Formula, Symmetry, System, Theory, Remark, Result, observed
chalcopyrite silver indium sulfide, -, -, GGA-PBE, -, cell length a 5.926 angstrom; unit cell dimension c 11.506 angstrom, "a = 5.828, c = 11.19 Å (chalcopyrite, L.T., 298 K)"
manganese tetraboride, P2₁/c, -, SCAN, in its own antiferromagnetic order, magnetization M 0.00 μB/atom, -
monazite-type strontium chromate, -, -, vdW-DF2, -, computed min. direct gap 2.59 eV, -
chalcopyrite copper aluminum disulfide, I-42d, using the r²SCAN-relaxed structure, B3LYP, -, computed bandgap 3.55 eV, band gap 3.49 eV (chalcopyrite)
zinc-blende boron arsenide, -, -, revPBE, without LO-TO splitting, highest Γ-point phonon frequency 672 cm-1, "highest zone-centre phonon 697.7 cm⁻¹ (zinc blende, single crystal, Raman spectroscopy)"
Ba₂GdInSe₅ (barium gadolinium indium selenide), Cmc2₁, -, r2SCAN+rVV10, in its own antiferromagnetic order, magnetization M 0.00 μB/atom, -
A15 Ti₃Ir, -, -, r²SCAN, -, magnetization M 0.09 μB/atom, -
Zr₂Co intermetallic, I4/mcm, -, r²SCAN, -, spin moment per Co atom 0.89 Bohr magnetons, -